Calculated properties

Compound & Space group & System & Theory & Remark & Result & experiment \\
\hline
orthorhombic RhPd5 & Cmmm, orthorhombic & - & PET-OMat-S (machine-learned potential) & - & volume 15.1 Å³ per atom & - \\
tetragonal TaPd & P4/nmm, tetragonal & +1.5% (001) biaxial strain & PET-MAD-S 1.6 (machine-learned potential) & - & energy relative to the unstrained cell 5.805 meV/atom; mean in-plane stress, positive in tension 3.650 GPa & - \\
Lu2Si2O7 & C2/m & +3.38% shear strain between [001] and [010] & DFT-r2SCAN & - & calculated band gap 5.30 eV & unstrained Lu2Si2O7 (C2/m): optical gap = 7.15 eV (10 K, exciton peak in synchrotron VUV luminescence excitation) \\
trigonal LaYSiN2O2 & P3m1, trigonal & - & SevenNet-0 (machine-learned potential) & - & volume 16.9 Å³ per atom & - \\
BaVNiP2 & I-4m2 & -2% biaxial strain in the (001) plane & MACE-MPA-0 (machine-learned potential) & - & volume 19.2 Å³ per atom & - \\
triclinic C10H24Cu2N4O8 & P-1, triclinic & under 2 GPa & PBEsol+DMFT & not the ground state & largest lasting moment of a d shell in the paramagnet 0.817 μB; largest instantaneous moment of a d shell 0.919 μB & - \\
Bi6S2Te7 & C2/m & - & DFT-r2SCAN & - & volume 34.8 Å³ per atom & - \\
MgCu7S5Se3 & P3m1 & - & SevenNet-0 (machine-learned potential) & - & elastic constant C44 10.21 GPa; Poisson's ratio (Hill average) 0.417; longitudinal speed of sound in a polycrystal 4.404 km/s; transverse speed of sound in a polycrystal 1.663 km/s; elastic Debye temperature 209.1 K & - \\
tetragonal LiZn2GaS4 & I-42m, tetragonal & - & DFT-PBEsol & - & hole mass (harmonic mean over directions) 0.519 m_e & - \\
trigonal TiRuAl3 & P3m1, trigonal & - & r2SCAN+rVV10 & - & volume 16.8 Å³ per atom & - \\
rhombohedral HfCoSi & R-3m, rhombohedral & - & DFT-PBEsol & - & elastic constant C33 206.8 GPa; elastic constant C44 94.38 GPa; Poisson's ratio (Hill average) 0.333; longitudinal speed of sound in a polycrystal 5.055 km/s; transverse speed of sound in a polycrystal 2.531 km/s; elastic Debye temperature 336.6 K & - \\
monoclinic Na2Li2MgZnTe4 & Cm, monoclinic & +3.6% uniaxial deformation along [010] & DFT-PBEsol & - & mean electron effective mass 0.16 electron masses & - \\
tetragonal Ta5Mn4Ni & P4/mmm, tetragonal & +2% (001) biaxial strain & DFT-r2SCAN & - & lattice constant a 3.112 Å; lattice constant c 14.95 Å; density 13.57 g/cm³; mean distance to the nearest neighbour 2.653 Å; shortest distance from Ta to its first shell of neighbours 2.637 Å; longest distance from Ta to its first shell of neighbours 2.677 Å & - \\
trigonal CoAg2Cu3Sn6 & P3m1, trigonal & - & AM05 & - & formation energy -0.04 eV per atom & - \\
monoclinic Ag5Au7Sb4O16 & P2, monoclinic & - & SevenNet-l3i5 (machine-learned potential) & - & volume 15.4 Å³ per atom & - \\
tetragonal MoNi2Cu & P4/mmm, tetragonal & - & DFT-r2SCAN & - & volume 12.0 Å³ per atom & - \\
trigonal Fe3Ni2 & P-3m1, trigonal & - & DFT-r2SCAN & - & net magnetic moment 2.10 μB per atom & Fe0.6Ni0.4 (alloy, Fm-3m): saturation moment per atom = 1.82 μB \\
monoclinic C2H2N6O4 & P21/c, monoclinic & - & HSE06+D3(BJ) & doubtful & mean electron effective mass 8.66 electron masses & - \\
RbAu2PSe4 & I222 & +2.25% biaxial strain in the (001) plane, other dimensions held & DFT-HSE06 & - & mean distance to the nearest neighbour 2.472 Å; shortest distance from Se to its first shell of neighbours 2.240 Å & - \\
GeBiSbTe4 & - & freestanding sheet & DFT-PBEsol & - & calculated smallest direct gap 0.588 eV & - \\
trigonal NbZr3Se5Te3 & P3m1, trigonal & at the lattice parameters of NbMo3Se5Te3 & r2SCAN+D3(BJ) & - & mean distance to the nearest neighbour 2.668 Å; mean distance from the Zr site to its 6 nearest neighbours 2.717 Å & - \\
CrFe2Al & F-43m & - & SevenNet-0 (machine-learned potential) & - & shear modulus (Hill average) 23.94 GPa; Young's modulus (Hill average) 67.65 GPa; elastic constant C11 142.6 GPa; elastic constant C12 122.9 GPa; elastic constant C44 42.76 GPa; Poisson's ratio (Hill average) 0.413 & - \\
monoclinic CrPtPdNi & P2/m, monoclinic & - & DFT-PBEsol & not the ground state & formation energy 0.05 eV per atom & - \\
trigonal BaTlO6I & P312, trigonal & - & DFT-HSE06 & - & lattice constant a 5.550 Å; lattice constant c 5.603 Å; density 6.273 g/cm³; mean distance to the nearest neighbour 2.010 Å & - \\
rhombohedral SrCaS2O8 & R-3, rhombohedral & - & LAK & - & hole mass (harmonic mean over directions) 2.851 m_e & - \\
tetragonal ZnY2GeN4 & I-42m, tetragonal & - & DFT-PBEsol & without LO-TO splitting & highest zone-center phonon frequency 670 cm⁻¹ & - \\
tetragonal AgIn3As2S2 & P-4m2, tetragonal & - & BEEF-vdW & - & calculated band gap 0.00 eV & - \\
orthorhombic RhNiAgIn3 & Amm2, orthorhombic & +2% (001) biaxial strain & WC & - & density of states within about 0.2 eV of the Fermi level 0.467 states/eV per atom & - \\
monoclinic Ba5BiPO2 & Cm, monoclinic & - & DFT-PBEsol & - & median energy of the optical transitions 2.970 eV & - \\
rhombohedral Sc6WO12 & R-3, rhombohedral & - & MACE-MPA-0 (machine-learned potential) & - & volume 11.7 Å³ per atom & volume = 11.64 Å³/atom (diffraction) \\
trigonal lithium rubidium molybdate (RbLiMoO4) & P31c, trigonal & -0.5% (0001) biaxial strain & DFT-r2SCAN & - & volume 17.8 Å³ per atom & - \\
orthorhombic RuPd4NiSi3 & Amm2, orthorhombic & - & DFT-PBEsol & - & elastic Debye temperature 305.6 K & - \\